We ran DFT (r2SCAN) on hexagonal IrRhCu6 in P-6m2 (at a pressure of 4 GPa) and found that its electronic density of states near the Fermi level (within about 0.2 eV) is 0.809 states/eV per atom.
We ran LDA+U on MnPS3 in C2/m (+2.25% uniaxial strain along [010], other dimensions held) and found that its net magnetic moment μ is 0.00 μB/atom.
When tetragonal Al2AsSb in P-4m2 (under biaxial strain of -2% in the (001) plane) is calculated with hybrid DFT (HSE06), the theoretical band gap E_g is 1.40 eV.
When InAs (F-43m) is measured, the density is 5.68 g/cm³ (300 K). We ran DFT (PBEsol) on NaCl-type InAs and found that its unit-cell parameter a is 5.650 Å, its D_calc is 6.987 g/cm³ and its avg. NN distance r_NN is 2.825 Å.
We ran PET-MAD-S 1.6 (machine-learned potential) on orthorhombic SrSnSe2 in Imma and found that its atomic volume is 29.2 Å^3/atom.
We ran DFT (PBEsol) on CsSnBrCl2 perovskite in P4/mmm and found that its unit-cell parameter a is 5.498 Å, its lattice constant c is 5.805 Å, its D_calc is 3.808 g/cm³ and its avg. NN distance r_NN is 3.007 Å.
When 19H-SiC in P3m1 (under biaxial strain of -2.4% in the (0001) plane) is calculated with DFT (PBE), the ε_zz (z normal to the (0001) plane) is 0.482 %.
We ran DFT (PBEsol) on SnGeO4 in Cmmm (at 5 GPa) and found that its theoretical lowest direct band-gap energy E_dir is 1.217 eV.
We ran r2SCAN+D3(BJ)-ATM on monoclinic Al7P6As in Cm and found that its atomic volume is 20.7 Å^3/atom.
When Ta2WCN2 in Pm is calculated with SevenNet-l3i5 (machine-learned potential), the formation enthalpy is -0.53 eV/atom.
We ran DFT (PBEsol) on orthorhombic HfZrO4 in Pmmn (under biaxial strain of +1.6% in the (001) plane) and found that its theoretical lowest direct band-gap energy E_dir is 3.938 eV.
Measurements on unstrained Fe (alpha, Im-3m) find a density of 7.874 g/cm³. When α-Fe (under biaxial strain of -2% in the (001) plane) is calculated with DFT (PBE), the D_calc is 8.322 g/cm³, the avg. NN distance r_NN is 2.438 Å, the min. Fe–1NN distance is 2.438 Å, the maximum distance from Fe to its first-shell neighbors is 2.438 Å and the ε_zz (z normal to the (001) plane) is 2.285 %.
We ran DFT (r2SCAN) on monoclinic Ni3In2Bi2 in C2/m (under biaxial strain of +1.5% in the (100) plane) and found that its atomic volume is 19.8 Å^3/atom.
When trigonal ScAl3B2N6 in P3m1 (at a pressure of 16 GPa) is calculated with DFT (PBE), the relative volume variation is -6.807 %.
When HfTi2CN2 in P3m1 is calculated with DFT (PBEsol), the formation enthalpy is -1.62 eV/atom.
We ran LDA (VWN) on trigonal Nb2S3Se in P3m1 and found that its theoretical band gap E_g is 0.00 eV.
When Ca2SnTiO6 in Pmm2 is calculated with rigid-ion Morse (force field) (remark: doubtful), the atomic volume is 12.2 Å^3/atom.
When trigonal MgZn3S4 in P3m1 (under biaxial strain of +0.75% in the (0001) plane) is calculated with DFT (PBE), the atomic volume is 21.5 Å^3/atom.
In experiments on CoCr2O4 (Fd-3m), the volume is 10.34 Å³/atom (diffraction). We ran PBE+U on spinel CoCr2O4 and found that its atomic volume is 10.8 Å^3/atom.
When tetragonal Pb3Sn in P-4m2 is calculated with r2SCAN+SOC, the electronic density of states near the Fermi level (within about 0.2 eV) is 0.154 states/eV per atom.
When BaSrVO4 in Pna21 is calculated with DFT (r2SCAN), the largest atomic spin magnetic moment is 0.910 μB.
When tetragonal W2MoO9 in P4/mmm (at a pressure of 8 GPa) is calculated with DFT (r2SCAN), the atomic volume is 13.3 Å^3/atom.
When HfWO4 in Pc (-0.75% biaxial strain in the (100) plane) is calculated with DFT (PBE), the energy difference ΔE with respect to the unstrained lattice is 1.693 meV atom⁻¹ and the average in-plane normal stress (+ tensile, − compressive) is -2.565 GPa.
We ran WC on Hf3PtS8 in P2/m and found that its effective mass of electrons is 0.68 m0.
We ran DFT (r2SCAN) on Ga2B3N4As in Imm2 and found that its effective mass of electrons is 0.37 m0.
We ran DFT (PBE) on tetragonal SrCo2P2 in I4/mmm and found that its net magnetic moment μ is 0.12 μB/atom.
When hexagonal Li6PBi in P-6m2 (under biaxial strain of +1.5% in the (0001) plane) is calculated with DFT (PBEsol) (remark: without LO-TO splitting), the highest phonon wavenumber at q = 0 (without LO–TO splitting) is 490 cm⁻¹.
When rhombohedral SbFeSe3 in R3 (-0.8% axial strain in the [11-20] direction) is calculated with DFT (PBEsol), the largest atomic spin magnetic moment is 2.651 μB, the energy difference ΔE with respect to the unstrained lattice is 0.217 meV atom⁻¹ and the uniaxial stress σ (positive in tension) is -0.374 GPa.
When rhombohedral AgAuCl2 in R-3m is calculated with DFT (PBEsol), the theoretical band gap E_g is 0.00 eV.
When monoclinic Ga3AlB2N6 in Cm (at a pressure of 5 GPa) is calculated with DFT (PBEsol), the theoretical lowest direct band-gap energy E_dir is 2.836 eV.
When Ta3AlC2 MAX phase (+2% axial strain in the [0001] direction) is calculated with DFT (PBEsol), the electronic density of states near the Fermi level (within about 0.4 eV) is 0.187 states/eV per atom, the energy difference ΔE with respect to the unstrained lattice is 4.872 meV atom⁻¹ and the uniaxial stress σ (positive in tension) is 6.470 GPa.
When rhombohedral InAl4Sb5 in R3m (at a pressure of 1 GPa) is calculated with DFT (PBEsol) (remark: doubtful: two programs disagree under PBEsol), the effective mass of electrons is 0.31 m0.